Compound & Symmetry & System & Functional & Volume [Å³/atom] & experiment \\
\hline
TiO2 & P6222 & - & DFT-HSE06 & 19.5 & TiO2 (P42/mnm): volume = 10.38 Å³/atom (diffraction) \\
CdPb3Se4 & P4/mmm, no. 123 & (100) plane strained biaxially by +1% & MACE-MPA-0 (machine-learned potential) & 28.9 & - \\
GaCo3C & Pm-3m, no. 221 & - & DFT-r2SCAN & 10.1 & - \\
Nb3TaB4 & Pm-3m, no. 221 & +0.8% [110] uniaxial strain & PET-MAD-S 1.6 (machine-learned potential) & 12.3 & - \\